At the PBEsol level, rhombohedral FeBiO3 [R3m] (at 16 GPa) shows an a-axis lattice constant of 5.262 angstrom, a unit-cell parameter c of 6.551 angstrom, a crystallographic density Dx of 9.920 g/cm³, an average nearest-neighbor distance of 1.952 angstrom, a shortest center-to-vertex distance in the O coordination polyhedron of 1.858 angstrom and a largest O–ligand distance in the first coordination shell of 1.889 angstrom. In the lab, FeBiO3 (rhombohedral R3c) at ambient pressure shows a density of 8.33 g/cm³ (powder, X-ray density, XRD Rietveld).
According to PBE, WVSe4 [P21/c] (no spin) has a computed energy gap of 0.0 eV.
According to PBE, infinite-layer FeSrO2 has a net spin moment of 0.8 μB per atom.
At the HSE06@PBE level, trigonal MoSeTe [P3m1] (remark: doubtful: the step to a band edge, which was taken from another method's bands, may not hold here) shows a computed energy gap of 0.8 eV.
According to AM05, zinc-blende GaN [F-43m] has a longitudinal sound speed in the polycrystalline material of 7.342 km/s, a vt (polycrystal) of 4.199 km/s and an elastic Debye temperature θD of 618.2 K. In experiments on GaN (P63mc), the longitudinal speed of sound is 7.799 km/s (single crystal, average of measured single-crystal elastic constants), the transverse speed of sound is 4.444 km/s (single crystal, average of measured single-crystal elastic constants) and the Debye temperature is 600 K (298 K).
According to PBEsol, CuPt-ordered GaInSb2 has a modulus of rigidity (Hill average) of 23.49 GPa, an E_Hill of 60.25 GPa, an elastic tensor component C11 of 79.52 GPa, an elastic tensor component C12 of 30.63 GPa, an elastic tensor component C13 of 26.57 GPa and an elastic tensor component C33 of 89.25 GPa.
According to PBE, cubic CdCsCl3 [Pm-3m] has a modulus of rigidity (Hill average) of 14.17 GPa, an E_Hill of 36.78 GPa, an elastic tensor component C11 of 52.35 GPa, an elastic tensor component C12 of 19.20 GPa and an elastic tensor component C44 of 12.77 GPa.
According to HSE06@PBE, a sheet of InTeI (+1.5% uniaxial strain along a shortest lattice vector) has a computed smallest direct gap of 2.690 eV.
At the r2SCAN level, α-TiO (+1% biaxial strain in the (001) plane) shows a total energy per atom referenced to zero strain of 2.847 meV atom⁻¹ and an average of the two in-plane principal stresses (tension taken as positive) of 4.269 GPa.
At the PBEsol level, trigonal InSc4BN6 [P3m1] shows a formation energy of -1.1 eV atom⁻¹.
At the PBE level, cubic SrS [Fm-3m] (on the lattice of SrSe) (remark: without LO-TO splitting) shows a highest optical phonon frequency at Γ of 127 1/cm. Experimentally, unstrained SrS (Fm-3m) has a zone-centre TO phonon of 185 cm⁻¹.
According to PET-OMat-S (machine-learned potential), KBe2BO3F2 [R-3c] (+1.2% uniaxial strain along [0001]) has a total energy per atom referenced to zero strain of 0.153 meV atom⁻¹ and a uniaxial stress (tension positive) of 0.336 GPa.
At the PET-OMAD-S (machine-learned potential) level, rhombohedral Al5B2P7 [R3m] shows a formation energy of -0.3 eV atom⁻¹.
At the r2SCAN level, hexagonal InAc3 [P6_3/mmc] shows a V/N of 39 Å^3/atom.
According to PBE+D3(BJ), trigonal ZrSSe [P-3m1] has a modulus of rigidity (Hill average) of 26.35 GPa, an E_Hill of 63.93 GPa, an elastic tensor component C11 of 118.5 GPa, an elastic tensor component C12 of 22.47 GPa, an elastic tensor component C13 of 10.11 GPa and an elastic tensor component C33 of 47.55 GPa.
According to PET-OMat-S (machine-learned potential), Hf4TiWSi2O16 [P-4m2] has an elastic tensor component C11 of 179.4 GPa, an elastic tensor component C12 of 254.3 GPa, an elastic tensor component C13 of 141.8 GPa, an elastic tensor component C33 of 364.3 GPa and an elastic tensor component C44 of -74.82 GPa.